Calculated properties

intermetallic FePt3(100) surface (space group No. 139) (5.8 Å thick layer) was studied in LDA, where its net magnetization equals 1.0 μ_B/atom.
Within LDA, SrMo2Si2C (space group No. 123) is found to have a DOS within ~0.4 eV of EF of 0.490 states/eV per atom.
Ge6SSeTe4 (space group No. 1) was studied in GGA-PBEsol, where its calculated largest energy gap near the Fermi level equals 0.303 eV and its calculated occupied-unoccupied gap equals 0.303 eV.
Within HSE06, GeSi2(001) surface (space group No. 53) (8.3 Å slab, dangling bonds saturated with H) is found to have a calculated direct band gap of 1.974 eV.
A neutral Se vacancy (V_Se) in rubidium manganese selenide (Rb2Mn3Se4) (space group No. 72) (supercell of 36 atoms) was studied in GGA-PBEsol (remark: not the ground state), where its net spin magnetisation per cell equals 58 μ_B and its maximum site-projected spin moment equals 4.287 μ_B.
A Ga atom occupying a Ca lattice site (Ga_Ca) in calcium pyrotantalate (space group No. 227) (on 1 of 8 sublattice sites) was studied in LDA (remark: doubtful: it includes the strain energy of another functional's geometry), where its ΔE_sub equals 5.0 eV.
Within BEEF-vdW, a slab cut parallel to the (111) plane of francium tungsten bromide (Fr2WBr6) (ca. 12 Å thick, in the ordered crystal's own setting) is found to have a DOS within ~0.2 eV of EF of 1.511 states/eV per atom.
A neutral Cu vacancy (5-fold site) in Sr2AgCu3P4 (space group P-4m2) (30-atom cell, from the pure elements) was studied in r2SCAN+SOC (remark: doubtful: it includes the strain energy of another functional's geometry), where its energy of formation equals 1.1 eV.
Within SOGGA, a (10-10)-oriented surface of cobalt aluminum germanide (CoAl6Ge2) (space group No. 189) (23.0 Å thick layer) is found to have a DOS within ~0.2 eV of EF of 0.287 states/eV per atom.
ZnNbF6 (space group P312) was studied in r²SCAN, where its average volume per atom equals 13 Å³ per atom.
A slab cut parallel to the (001) plane of intermetallic AuIn (ca. 13 Å thick, outermost indium exchanged for silver) was studied in HSE06, where its DOS within ~0.2 eV of EF equals 0.270 states/eV per atom.
Within r²SCAN, a Ga atom occupying an Al lattice site (Ga_Al) in iron aluminum silicide (Fe2Al3Si) (space group No. 227) (on 1 of 12 sublattice sites) is found to have an a of 10.67 Å, a mean distance between the dopant and its 14 nearest neighbours of 2.769 Å and a relative variation of the volume per atom of 0.028 %.
Within PET-OMAD-S (machine-learned potential), intermetallic Sc2AuAl3 (space group No. 194) is found to have a ΔEf of -0.7 eV atom⁻¹.
Within N12, a neutral Sc vacancy (V_Sc) (next to 5 Bi and 1 Te) in scandium bismuth telluride (Sc5Bi4Te) (space group No. 87) (vs. pure elements, 30 atoms/cell) (remark: doubtful: it includes the strain energy of another functional's geometry) is found to have an energy of formation of 1.8 eV.
MgLi2SiSTe3 (space group No. 8) was studied in LDA, where its ΔEf equals -0.7 eV atom⁻¹.
fcc neptunium dihydride was studied in LDA (remark: not the ground state), where its net magnetization equals 1.2 μ_B/atom.
The (010) surface of AuCu5 (space group Cmmm) (11.0 Å film) was studied in r²SCAN, where its vacuum work function equals 4.6 eV.
Within HSE06, the (100) surface of Ti6MoCu (space group I4/mmm) (10.7 Å film) is found to have a DOS within ~0.2 eV of EF of 0.739 states/eV per atom.
Within HSE06, a neutral Al vacancy (V_Al) (site 3 of 3) in ordered In0.5Al0.5P (space group No. 25) (supercell of 24 atoms) is found to have a calculated largest energy gap near the Fermi level of 1.651 eV and a calculated occupied-unoccupied gap of 0.000 eV. In the lab, In0.5Al0.5P (alloy, F-43m) shows a smallest direct gap of 2.69 eV (film, 5 K).
Within BEEF-vdW, ordered Hf0.5Ti0.5S0.25Se1.75 (space group No. 156) is found to have a DOS within ~0.4 eV of EF of 0.258 states/eV per atom.
A slab cut parallel to the (110) plane of calcium triphosphide (roughly 11 angstroms thick) was studied in rMS-RPBEl, where its DOS within ~0.2 eV of EF equals 0.402 states/eV per atom.
Within GGA-PBEsol, a (100)-oriented surface of hafnium titanium nitride (HfTi2N) (space group No. 65) (9.1 Å thick layer) is found to have a vacuum work function of 4.2 eV.
NaLiBa2H6 (space group P4/mmm) was studied in DD-RSH-CAM, where its calculated largest energy gap near the Fermi level equals 3.868 eV and its calculated occupied-unoccupied gap equals 3.868 eV.
A Zn atom occupying a Co lattice site (Zn_Co) in strontium cobalt niobium oxide (Sr2CoNbO6) (space group No. 225) (on 1 of 4 sublattice sites) was studied in GGA-PBEsol, where its net spin magnetisation per cell equals 1 μ_B and its maximum site-projected spin moment equals 0.231 μ_B.
Within GGA-PBEsol, Mg3PdAl3Sn2 (space group P-62m) is found to have a ΔEf of -0.3 eV atom⁻¹.
Within GGA-PBEsol, a neutral W vacancy (V_W) in ordered W0.5Mo2.5Al (space group No. 115) (supercell of 32 atoms) is found to have a DOS within ~0.4 eV of EF of 0.543 states/eV per atom.
iron cobalt boride (Fe5Co3B8) (space group No. 8) was studied in OFR2 (remark: doubtful: it includes the strain energy of another functional's geometry), where its ΔEf equals -0.3 eV atom⁻¹.
Neutral antisite Pd on the Si sublattice (Pd_Si) (next to 1 Ir, 4 Ni and 4 Pd) in iridium palladium nickel silicide (IrPdNi2Si2) (space group No. 99) (vs. pure elements, 24 atoms/cell) was studied in r²SCAN, where its energy of formation equals 3.7 eV.
PtNiAgAl3 (space group P3m1) was studied in GGA-PBEsol, where its average volume per atom equals 14 Å³ per atom.
Within r²SCAN, Cd2OS (space group No. 122) is found to have an average volume per atom of 20 Å³ per atom.
Within r²SCAN, In substituting for Ga in Y2Rh3GaGe4 (space group P-4m2) (1 in 4) is found to have an a of 4.169 Å, a unit-cell parameter c of 10.36 Å, a mean distance between the dopant and its 4 nearest neighbours of 2.686 Å and a relative variation of the volume per atom of 0.981 %.
Within GGA-PBEsol, intermetallic Mo3IrPtAl3 (space group No. 143) is found to have a ΔEf of -0.2 eV atom⁻¹.